We ran LDA on Li7TaO6 (lithium tantalum oxide) (space group R3) ([0001] axis strained uniaxially by -1.5%) and found that its a-axis lattice constant is 5.470 Å, its lattice constant c is 14.20 Å, its mass per unit volume is 4.409 g/cm³, its ⟨d_NN⟩ is 1.885 Å, its min. O–1NN distance is 1.827 Å and its distance from O to its farthest first-shell neighbor is 2.046 Å.
We ran PBEsol on In4P2AsSb (space group R3m) and found that its a-axis lattice constant is 4.303 Å, its lattice constant c is 42.33 Å, its mass per unit volume is 5.270 g/cm³ and its ⟨d_NN⟩ is 2.594 Å.
We ran PBEsol on CuAu-I ordered InGaAs2 (space group P-4m2) (+1% uniaxial strain along [110]) and found that its a-axis lattice constant is 4.159 Å, its lattice constant c is 5.882 Å, its mass per unit volume is 5.459 g/cm³, its ⟨d_NN⟩ is 2.515 Å, its min. Ga–1NN distance is 2.481 Å and its distance from Ga to its farthest first-shell neighbor is 2.481 Å.
We ran PBEsol on Li2BiNbO6 (lithium bismuth niobium oxide) (space group R3) and found that its a-axis lattice constant is 5.221 Å, its lattice constant c is 14.01 Å, its mass per unit volume is 6.202 g/cm³, its ⟨d_NN⟩ is 1.970 Å, its min. O–1NN distance is 1.927 Å and its distance from O to its farthest first-shell neighbor is 2.355 Å.
When intermetallic Mg3Gd8Co (space group P6_3mc) is calculated with PBE+U, the a-axis lattice constant is 10.76 Å and the lattice constant c is 6.918 Å.
We ran PBE on VTaC2 (vanadium tantalum carbide) (space group R-3m) (ε_biax = +1% in the (0001) plane) and found that its a-axis lattice constant is 3.107 Å, its lattice constant c is 14.78 Å, its mass per unit volume is 10.32 g/cm³, its ⟨d_NN⟩ is 2.160 Å, its min. Ta–1NN distance is 2.209 Å and its distance from Ta to its farthest first-shell neighbor is 2.209 Å.
When ScInSi2O7 (space group C2) is calculated with PBEsol, the a-axis lattice constant is 6.570 Å, the unit-cell edge length b is 8.581 Å, the lattice constant c is 4.717 Å, the mass per unit volume is 4.197 g/cm³ and the ⟨d_NN⟩ is 1.720 Å.
We ran PBE+D3(BJ) on HfZrTi2Se8 (space group Pmm2) and found that its a-axis lattice constant is 3.612 Å, its unit-cell edge length b is 5.251 Å, its lattice constant c is 15.16 Å, its mass per unit volume is 5.758 g/cm³, its ⟨d_NN⟩ is 2.537 Å and its min. Zr–1NN distance is 2.545 Å.
We ran PBE on intermetallic MgAg4Cd2Sn (space group R-3m) and found that its a-axis lattice constant is 4.801 Å, its lattice constant c is 24.04 Å, its mass per unit volume is 8.299 g/cm³, its ⟨d_NN⟩ is 2.896 Å, its min. Sn–1NN distance is 2.981 Å and its distance from Sn to its farthest first-shell neighbor is 3.035 Å.
When Cs2PbF6 (cesium lead fluoride) (space group Fm-3m) (at a pressure of 2 GPa) is calculated with r2SCAN, the a-axis lattice constant is 8.919 Å, the mass per unit volume is 5.495 g/cm³, the ⟨d_NN⟩ is 2.317 Å, the min. Pb–1NN distance is 2.077 Å, the distance from Pb to its farthest first-shell neighbor is 2.077 Å and the volumetric strain is -9.421 %.
We ran PBE on intermetallic Mn2Cd3Ga7 (space group C2/m) and found that its a-axis lattice constant is 9.403 Å, its unit-cell edge length b is 9.896 Å, its lattice constant c is 6.613 Å and its conventional-cell β is 131.4 deg.
We ran PBE on CoZnOTe (space group R3m) (ε_biax = +0.5% in the (0001) plane) and found that its a-axis lattice constant is 3.515 Å, its lattice constant c is 19.06 Å, its mass per unit volume is 6.545 g/cm³, its ⟨d_NN⟩ is 2.096 Å, its min. O–1NN distance is 1.961 Å and its distance from O to its farthest first-shell neighbor is 2.041 Å.
When ordered Ga0.2In0.8P (space group Imm2) (at a pressure of 0.5 GPa) is calculated with PBEsol, the a-axis lattice constant is 4.081 Å, the unit-cell edge length b is 20.43 Å, the lattice constant c is 5.776 Å, the mass per unit volume is 4.716 g/cm³, the ⟨d_NN⟩ is 2.464 Å and the ⟨d⟩ from the In site to its 4 NNs is 2.532 Å.
We ran PBEsol on CuMnSb (copper manganese antimonide) (space group I-4m2) and found that its a-axis lattice constant is 4.240 Å, its lattice constant c is 5.938 Å, its mass per unit volume is 7.472 g/cm³, its ⟨d_NN⟩ is 2.588 Å, its min. Cu–1NN distance is 2.588 Å and its distance from Cu to its farthest first-shell neighbor is 2.588 Å.
We ran PBEsol on TaMo2B6 (tantalum molybdenum boride) (space group P6/mmm) and found that its a-axis lattice constant is 3.060 Å, its lattice constant c is 9.747 Å, its mass per unit volume is 9.197 g/cm³ and its ⟨d_NN⟩ is 1.976 Å.
We ran PBEsol on SrZrRu6Si4 (strontium zirconium ruthenium silicide) (space group P6/mmm) (at a pressure of 2 GPa) and found that its a-axis lattice constant is 5.462 Å, its lattice constant c is 7.222 Å, its mass per unit volume is 7.989 g/cm³, its ⟨d_NN⟩ is 2.508 Å, its min. Ru–1NN distance is 2.367 Å and its distance from Ru to its farthest first-shell neighbor is 2.731 Å.
When ordered NiGe0.25Si0.75 (space group R3) (ε_biax = +1% in the (0001) plane) is calculated with PBE, the a-axis lattice constant is 6.499 Å, the lattice constant c is 7.928 Å, the mass per unit volume is 6.729 g/cm³, the ⟨d_NN⟩ is 2.389 Å, the min. Ni–1NN distance is 2.375 Å and the distance from Ni to its farthest first-shell neighbor is 2.890 Å.
When KScZr2O6 (potassium scandium zirconium oxide) (space group Amm2) is calculated with PBEsol, the a-axis lattice constant is 8.196 Å, the unit-cell edge length b is 5.684 Å, the lattice constant c is 5.979 Å, the mass per unit volume is 4.322 g/cm³ and the ⟨d_NN⟩ is 2.085 Å.
When ordered GaSe0.625S0.375 (space group P3m1) is calculated with r²SCAN+D3(BJ), the a-axis lattice constant is 3.689 Å, the lattice constant c is 31.80 Å, the mass per unit volume is 4.647 g/cm³ and the ⟨d_NN⟩ is 2.405 Å.
When molybdenum trioxide (MoO3) (space group Cmcm) (ε_biax = -0.8% in the (010) plane) is calculated with rev-vdW-DF2, the a-axis lattice constant is 3.738 Å, the unit-cell edge length b is 14.59 Å, the lattice constant c is 3.717 Å, the mass per unit volume is 4.716 g/cm³, the ⟨d_NN⟩ is 1.797 Å and the min. Mo–1NN distance is 1.679 Å. In the lab, unstrained MoO3 (orthorhombic, Pnma) shows a density of 4.71 g/cm³.
When Sb2Se2Te (space group R3m) (ε_biax = +1% in the (0001) plane) is calculated with PBE+D3(BJ), the a-axis lattice constant is 4.149 Å, the lattice constant c is 28.28 Å, the mass per unit volume is 6.253 g/cm³, the ⟨d_NN⟩ is 2.918 Å, the min. Se–1NN distance is 2.834 Å and the distance from Se to its farthest first-shell neighbor is 3.015 Å. In experiments on unstrained Sb2Se2Te (R3m), a = 4.112, c = 29.495 Å (diffraction).
When Ta2VC3 (tantalum vanadium carbide) (space group Immm) (ε_biax = +2.4% in the (001) plane) is calculated with r2SCAN, the a-axis lattice constant is 3.174 Å, the unit-cell edge length b is 4.493 Å, the lattice constant c is 9.163 Å, the mass per unit volume is 11.41 g/cm³, the ⟨d_NN⟩ is 2.188 Å and the min. V–1NN distance is 2.179 Å.
We ran PBEsol on Si3CGe2 (space group P3m1) (at a pressure of 2 GPa) and found that its a-axis lattice constant is 3.613 Å, its lattice constant c is 9.074 Å, its mass per unit volume is 3.909 g/cm³, its ⟨d_NN⟩ is 2.140 Å, its min. Ge–1NN distance is 2.296 Å and its distance from Ge to its farthest first-shell neighbor is 2.371 Å.
We ran PBEsol on GeSi5 (space group I-4m2) (at a pressure of 1 GPa) and found that its a-axis lattice constant is 3.855 Å, its lattice constant c is 16.33 Å, its mass per unit volume is 2.915 g/cm³ and its ⟨d_NN⟩ is 2.354 Å.